| Crystal | Space group | Functional | Net moment [μB/atom] | observed |
|---|---|---|---|---|
| Cs1 O2 Sc1 | No. 194 | r2SCAN+rVV10 | 0.0 | - |
| Cu2 Rb1 Si1 | No. 166 | PBEsol | 0.0 | - |
| K2In2SiS4 | P21 | r2SCAN | 0.0 | - |
| C1 N1 Ta1 Ti1 | No. 160 | r2SCAN | 0.0 | - |
| H4 Mg2 Ni1 | No. 15 | r2SCAN+rVV10 | 0.0 | - |
| PtAu | R-3m | r2SCAN | 0.0 | - |
| Au1 O1 Rb1 | No. 139 | HSE06 | 0.0 | - |
| H8 La3 | No. 71 | r2SCAN+rVV10 | 0.0 | - |
| Cs1 F5 Sn2 | No. 44 | r2SCAN+rVV10 | 0.0 | - |
| NiTa2Se3S2 | Cmcm | r2SCAN+rVV10 | 0.0 | - |
| H6 Pa1 Y1 | No. 200 | r2SCAN | 0.2 | - |
| Ac2 Ca1 Hf1 S6 | No. 14 | r2SCAN | 0.0 | - |
| Ba4Nb2O9 | P63/m | r2SCAN+rVV10 | 0.0 | - |
| Ba1 C1 N2 | No. 166 | HSE06 | 0.0 | - |
| As1 Na2 Sb1 Se4 | No. 5 | r2SCAN+rVV10 | 0.0 | - |
| F7 Ge1 Lu1 | No. 14 | PBE0 | 0.0 | - |
| As1 Mn1 Ru1 | No. 62 | r2SCAN | 0.0 | As1 Mn1 Ru1 (P-62m): saturation moment per atom = 1.32 μB (powder, saturation magnetization) |
| Ca1 N5 Na3 O7 W4 | No. 1 | r2SCAN+rVV10 | 0.0 | - |
| Cs1 P2 Ru4 | No. 65 | PBE | 0.0 | - |
| Pb1 Se4 Sr3 | No. 139 | r2SCAN+rVV10 | 0.0 | - |
| Cs2PtSn2 | Cmmm | r2SCAN+rVV10 | 0.0 | - |
| Cl6 K2 Tc1 | No. 225 | r2SCAN+rVV10 | 0.0 | - |
| F6 Ge1 Na2 Sn1 | No. 160 | r2SCAN | 0.0 | - |
| Cu4 Sn1 Zr1 | No. 216 | r2SCAN | 0.0 | - |